Crystal, Symmetry, System, Functional, Calculated smallest direct gap [eV], lab value
BaPbSn2O6, I4mm, on the lattice of BaPbTi2O6, LDA, 2.307, -
wurtzite GaN, P63mc, -, r2SCAN+D3(BJ), 2.524, band gap 3.4 eV (2H)
GaScN2, P3m1, -, HSE06, 3.356, -
indium gallium aluminum oxide (In2GaAlO6), P-6m2, [0001] axis strained uniaxially by +1.6%, HSE06@PBE, 3.382, -
yttrium tantalate, P4/nbm, -, HSE06, 5.870, YTaO4 (C2/c): band gap 5.0 eV (transmittance)
lanthanum oxyselenide, P-3m1, -, GW (G₀W₀@PBE), 4.295, -
gallium aluminum nitride (Ga5AlN6), R3, [0001] axis strained uniaxially by +0.5%, HSE06@PBE, 3.516, -
4H-germanium carbide, P6_3mc, "+2% biaxial strain in (0001), no Poisson relaxation", LDA, 3.248, -
barium calcium zirconium oxide (BaCaZr2O6), P4/mmm, in the BaSrZr2O6 lattice, WC, 3.482, -
CuAu-ordered GaAlAs2, P-4m2, (001)-plane biaxial strain: -1%, PBEsol+D3, 0.862, -
cubic calcium fluoride, -, (001)-plane biaxial strain: +2%, WC, 7.246, unstrained CaF2 (Fm-3m): smallest direct gap 12.1 eV (far-UV reflectance)
α-tungsten trioxide, P4/ncc, -, PBE0@PBE, 3.011, "WO3 (P21/c): smallest direct gap 3.5 eV (direct optical gap, photoelectrochemical)"